monoclinic SrPdO3 in C2/m, monoclinic was studied in r2SCAN (remark: without LO-TO splitting), where its top optical phonon equals 619 cm-1.

Within r2SCAN, K2BaSnI6 in R3 (+0.8% uniaxial strain along [11-20]) (remark: without LO-TO splitting) is found to have a top optical phonon of 107 cm-1.

Within SOGGA, cubic polonium(IV) oxide in Fm-3m, cubic ((001) biaxial strain, ε∥ = +3%, ε⊥ = 0) (remark: without LO-TO splitting) is found to have a top optical phonon of 438 cm-1.

Mg2Hg2SSe3 in P3m1 (-1% biaxial strain in the (10-10) plane) was studied in PET-OMAD-S (machine-learned potential) (remark: without LO-TO splitting), where its top optical phonon equals 340 cm-1.

CsZnAs in P-6m2 was studied in PBEsol (remark: without LO-TO splitting), where its top optical phonon equals 235 cm-1.

trigonal NbMoSe2Te2 in P3m1, trigonal was studied in r2SCAN+rVV10 (remark: without LO-TO splitting), where its top optical phonon equals 312 cm-1.

hexagonal La2PdCuGe2 in P-6m2, hexagonal (3 GPa) was studied in HSE06 (remark: without LO-TO splitting), where its top optical phonon equals 231 cm-1.

Within r2SCAN, CaCdAl8O14 in C2 (+1.5% uniaxial strain along [010]) (remark: without LO-TO splitting) is found to have a top optical phonon of 921 cm-1.

ZrSi2C3 in Imm2 was studied in PET-OMat-S (machine-learned potential) (remark: without LO-TO splitting), where its top optical phonon equals 774 cm-1.

Ta4CN in P-3m1 was studied in BEEF-vdW (remark: without LO-TO splitting), where its top optical phonon equals 641 cm-1.

Within MACE-MPA-0 (machine-learned potential), tetragonal ordered CdS0.4Te0.6 in I-4m2, tetragonal (remark: without LO-TO splitting) is found to have a top optical phonon of 236 cm-1.

Na3HgF6 in R3 (at 4 GPa) was studied in PBEsol (remark: without LO-TO splitting), where its top optical phonon equals 430 cm-1.

Within MACE-MPA-0 (machine-learned potential), rhombohedral Ag2SnCdCl6 in R3, rhombohedral (remark: without LO-TO splitting) is found to have a top optical phonon of 240 cm-1.

tetragonal Cu2ZnTiS4 in I-42m, tetragonal was studied in PBEsol (remark: without LO-TO splitting), where its top optical phonon equals 411 cm-1.

orthorhombic caesium peroxide in Cmce, orthorhombic ([010] axis strained uniaxially by +0.75%) was studied in r2SCAN (remark: without LO-TO splitting), where its top optical phonon equals 823 cm-1. In the lab, unstrained CsO (Immm) shows a highest zone-centre phonon of 742 cm⁻¹ (by Raman scattering).

Within PBEsol, orthorhombic AlBN2 in Pmc2_1, orthorhombic (-3.6% biaxial strain parallel to (100)) (remark: without LO-TO splitting) is found to have a top optical phonon of 1094 cm-1.

hexagonal LaPtTe in P-6m2, hexagonal was studied in rev-vdW-DF2 (remark: without LO-TO splitting), where its top optical phonon equals 173 cm-1.

orthorhombic ordered NbAs0.25P0.75 in Pmm2, orthorhombic (-3% biaxial strain parallel to (001)) was studied in HSE06 (remark: without LO-TO splitting), where its top optical phonon equals 410 cm-1.

monoclinic Ag2CdSiSe3Te in Cm, monoclinic (+3% biaxial strain parallel to (100)) was studied in r2SCAN (remark: without LO-TO splitting), where its top optical phonon equals 381 cm-1.

tetragonal Ni5SiAs in P4/mmm, tetragonal ([001] axis strained uniaxially by +1%) was studied in PBEsol (remark: without LO-TO splitting), where its top optical phonon equals 327 cm-1.

tetragonal In2SnS in I-42d, tetragonal ((001) biaxial strain, ε∥ = +1.5%, ε⊥ = 0) was studied in PET-OMat-S (machine-learned potential) (remark: without LO-TO splitting), where its top optical phonon equals 197 cm-1.

trigonal RbCdBiI6 in P312, trigonal was studied in r2SCAN (remark: without LO-TO splitting), where its top optical phonon equals 129 cm-1.

tetragonal BaGaAlSe4 in P4/nbm, tetragonal ((001) biaxial strain, ε∥ = +1.5%, ε⊥ = 0) was studied in HSE06 (remark: without LO-TO splitting), where its top optical phonon equals 401 cm-1.

Within PET-OMAD-S (machine-learned potential), rhombohedral Sn8Si7C in R3m, rhombohedral (remark: without LO-TO splitting) is found to have a top optical phonon of 542 cm-1.